Calculated properties

Al1 Co2 Fe8 Sn1 [I4/mmm, #139]
functional: PBEsol
bulk modulus B: 172 GPa

S7 Se1 Sn3 Zr1 [P3m1, #156]
functional: rVV10
calculated lowest direct bandgap: 1.024 eV

Ag2 Cu2 Te4 Ti1 [I4̄2m, #121]
functional: r²SCAN0
calculated band gap: 2.44 eV

Pt3Sn2S2 [R-3m]
functional: PBEsol
remark: doubtful: the cell is unstable against strain in DFT
C11: 76.08 GPa
C12: 84.10 GPa
C13: 69.04 GPa
C33: 179.8 GPa
C44: 29.92 GPa

ScMgAu2 [P4/mmm]
functional: PBEsol
C33: 119.6 GPa
C44: 52.47 GPa
polarization-averaged intraband plasma energy: 6.375 eV
ħω_p,ab: 6.179 eV
intraband plasma energy for polarisation parallel to the c axis: 6.749 eV
product of resistivity and electron mean free path, averaged over directions: 9.572 10⁻¹⁶ Ω m²

h-BN, -1.5% [11̄00] uniaxial strain
functional: rVV10
remark: without LO-TO splitting
highest Γ-point phonon frequency: 1370 1/cm
experimental value: unstrained BN (hexagonal, AA' stacking, P63/mmc): highest zone-centre phonon 1366 cm⁻¹ (Raman spectroscopy)

MoRh6Ga [P4/mmm]
functional: PBEsol
lowest optical phonon frequency at Γ (imaginary shown as negative): 114.1 1/cm
e-ph resistivity at 300 K (I ∥ ab): 13.92 μΩ cm
phonon contribution to the c-axis resistivity at 300 K: 15.08 μΩ cm
dimensionless electron–phonon coupling λel-ph: 0.329
electron mean free path (EMFP) at 300 K: 6.911 nm

As3 In5 P1 Sb1 [Imm2, #44]
functional: BLYP
cell volume per atom: 32.3 Å³ per atom

ordered Fe₃Sn₀.₅Si₀.₅ [P4/mmm, #123]
functional: HISS
calculated band gap: 0.00 eV

Al1 Au1 La1 Zn2 [Imm2, #44]
functional: r²SCAN+D3(BJ)
formation energy from the elements: -0.56 eV/atom

MoCo2 [Immm]
functional: PBEsol
cell volume per atom: 11.7 Å³ per atom

Ir4 La2 Nb3 Ta1 [C222, #21]
functional: MACE-MPA-0 (machine-learned potential)
aggregate shear-wave velocity VS: 1.963 km/s
Debye temperature from elastic constants: 236.7 K

Ag1 Nb1 Ru1 [P6₃/mmc, #194]
functional: r²SCAN-L
formation energy from the elements: 0.39 eV/atom

Al1 Hf1 Ir1 Os1 [F4̄3m, #216]
functional: LDA
remark: doubtful: the gap is so narrow that the bands may be inverted
average electron effective mass: 0.34 m0

As1 Ba1 Na1 [P6̄m2, #187]
functional: PBEsol
lowest optical phonon frequency at Γ (imaginary shown as negative): -31.83 1/cm

Al7 Ba2 Si1 [P4̄m2, #115]
functional: r2SCAN
formation energy from the elements: -0.26 eV/atom

As3 B4 In2 Sb3 [P3m1, #156]
functional: HSE06
formation energy from the elements: 0.22 eV/atom

ScCoIr2B2 [Cccm], -2% biaxial strain in the (010) plane
functional: PBEsol
remark: without LO-TO splitting
highest Γ-point phonon frequency: 871 1/cm

In2 P3 S3 Tl3 [Pmm2, #25]
functional: MS1
formation energy from the elements: -0.09 eV/atom

AlB2-type ZrB2 [P6/mmm], +6.75% shear strain between [11-20] and [1-100]
functional: HSE12+SOC
lowest optical phonon frequency at Γ (imaginary shown as negative): 444.6 1/cm

Ga4 Lu1 S8 Sc1 [C2/m, #12]
functional: HSE06
near-Fermi-level density of states (DOS, window half-width ≈ 0.4 eV): 0.258 states/eV per atom

RhGa3 [Pm-3m]
functional: PET-OMat-S (machine-learned potential)
remark: doubtful: the cell is unstable against strain in DFT
C11: 109.2 GPa
C12: 96.25 GPa
C44: -14.48 GPa

C4 Ca3 Co1 [C2/m, #12], -0.5% biaxial strain parallel to (100)
functional: r2SCAN
lowest optical phonon frequency at Γ (imaginary shown as negative): 87.24 1/cm

La2 Se6 Tl3 Y1 [C2/m, #12]
functional: PBEsol
formation energy from the elements: -1.38 eV/atom